[r2SCAN] Nb₅TaN₆ (space group Imm2, orthorhombic), uniaxial strain ε = -2% along [001]: longest center-to-vertex distance in the Ta coordination polyhedron = 2.223 Å, avg. transverse strain ε_T = 0.448 %
[PBE] NbRuO₄ (space group I-4m2, tetragonal): near-Fermi-level density of states (DOS, window half-width ≈ 0.2 eV) = 0.548 states/eV per atom
[PET-MAD-S 1.6 (machine-learned potential)] HfWCN (space group P4/mmm): mean atomic volume = 11.0 A^3/atom
[LDA] Pb2AlTaO6 (space group P4/mmm): theoretical lowest direct bandgap = 1.337 eV
[PBEsol] ordered TaSi₀.₅Ge₀.₅ (space group Pmm2, orthorhombic), uniaxial strain ε = +1.5% along [010]: near-Fermi-level density of states (DOS, window half-width ≈ 0.2 eV) = 0.352 states/eV per atom, mean carrier speed at the Fermi energy = 7.167 10⁵ m/s, ΔE vs. the undeformed cell = 2.203 meV per atom, uniaxial stress σ (positive in tension) = 3.066 GPa
[PBE] Ga₆PAs₅ (space group Cm, monoclinic), -2.25% biaxial strain in (001), no Poisson relaxation: mean nearest-neighbour distance = 2.408 Å, min. Ga–1NN distance = 2.363 Å, longest center-to-vertex distance in the Ga coordination polyhedron = 2.469 Å
[WC] ordered In₀.₅Al₀.₅N (space group R3m, rhombohedral): mean atomic volume = 13.1 A^3/atom
[AM05] CdSnO₃ (cadmium metastannate) (space group C2/m, monoclinic) (remark: doubtful: the gap is so narrow that the bands may be crossed or inverted): theoretical lowest direct bandgap = 0.198 eV [measured: CdSnO3 (Pnma): band gap 3.0 eV (powder)]
[PBE+D3(BJ)] Ga4TeSe2S (space group R3m), +3% biaxial strain in the (0001) plane: mean atomic volume = 25.9 A^3/atom
[PET-OMat-S (machine-learned potential)] Al₃NiRhCo (space group P4mm, tetragonal): elastic stiffness c44 = 116.6 GPa, Poisson's ratio (Voigt–Reuss–Hill average) = 0.294, aggregate compressional wave velocity V_P = 6.458 km/s, shear sound speed (polycrystalline) = 3.489 km/s, elastic Debye temperature θ_D = 500.6 K
[PBE] K3Cl2Br (space group P-6m2) (remark: without LO-TO splitting): top zone-centre optical mode = 181 cm⁻¹
[PET-OMat-S (machine-learned potential)] PdCo₃GeSi₃ (space group Pm, monoclinic): isotropic shear modulus μ (Hill approximation) = 74.43 GPa, E_VRH = 194.6 GPa, Poisson's ratio (Voigt–Reuss–Hill average) = 0.307, aggregate compressional wave velocity V_P = 6.155 km/s, shear sound speed (polycrystalline) = 3.248 km/s, elastic Debye temperature θ_D = 460.4 K
[SCAN] NbGe₂ (niobium digermanide) (space group Fddd, orthorhombic): electronic density of states at the Fermi level N(E_F) = 0.381 states/eV per atom
[LDA] BiWI (space group P-6m2, hexagonal): near-Fermi-level density of states (DOS, window half-width ≈ 0.2 eV) = 0.984 states/eV per atom
[PET-OMat-S (machine-learned potential)] fluorite-type cobalt disilicide (space group Fm-3m, cubic), ε = +3% along [111], all other strain components zero: minimum optical phonon frequency ω_min at the Γ point (imaginary modes negative) = 284.9 cm⁻¹
[PW91] SnO (tin monoxide) (space group Cmc2₁, orthorhombic): theoretical lowest direct bandgap = 1.657 eV [measured: SnO (P4/nmm): smallest direct gap 2.27 eV]